First-principles data

hybrid DFT (HSE06) gives a 2D sheet of SnZrSe₄ (remark: doubtful: this k-mesh is coarse for a metal) a work function Φ of 6.12 eV. DFT (r2SCAN) predicts that a sheet of VReS4 (+2% biaxial strain in its plane) has an ionization energy of 5.71 eV. SevenNet-0 (machine-learned potential) gives BaPbSn2O6 (P4/mmm) (+1% uniaxial strain along [001]) a ΔE vs. the undeformed cell of 0.945 meV atom⁻¹ and a stress along the uniaxial loading direction (positive for tension) of 2.083 GPa. SevenNet-0 (machine-learned potential) predicts that Pb6SnSe7 (R-3) has a Voigt–Reuss–Hill shear modulus of 18.13 GPa, an E_Hill of 47.48 GPa, a C11 of 64.99 GPa, a C12 of 24.30 GPa, a C13 of 35.16 GPa and a C33 of 54.25 GPa. PET-MAD-S 1.6 (machine-learned potential) gives AgTa₂ (Cmmm, No. 65) a mean atomic volume of 17.6 Å³/atom. r²SCAN+rVV10 gives SnGeO2 (P4mm) a volumetric mass density of 6.047 g/cc and a mean NN distance of 2.110 Å. DFT-PBE predicts that IrLaSi₃ (I4mm, No. 107) has an E_form of -0.80 eV per atom. DFT-PBE gives Ta₂ScLuO₈ (C2, No. 5) ((001) in-plane biaxial strain of -3%) a maximum first-shell bond length around oxygen of 1.982 Å and a strain component in the direction normal to (001) of 2.984 %. DFT-PBE predicts that InAlN₂ (R3̄m, No. 166) has a CBM effective mass of 0.16 mₑ. DFT (LDA) gives Cd₈S₇Se (P3m1, No. 156) a lattice parameter a of 4.099 Å, a c of 26.78 Å, a volumetric mass density of 5.124 g/cc, a mean NN distance of 2.503 Å, a shortest S–neighbor distance in the first coordination shell of 2.489 Å and a maximum first-shell bond length around sulfur of 2.503 Å. DFT-PBE gives wurtzite GaAs (+1.2% uniaxial deformation along [112̄0]) a mean atomic volume of 24.1 Å³/atom. When unstrained GaAs (F-43m) is measured, the volume is 22.59 Å³/atom (diffraction). DFT (r2SCAN) gives zinc-blende InP (+0.75% uniaxial deformation along [110]) a mean atomic volume of 25.8 Å³/atom. When unstrained InP (F-43m) is measured, the volume is 25.27 Å³/atom (diffraction).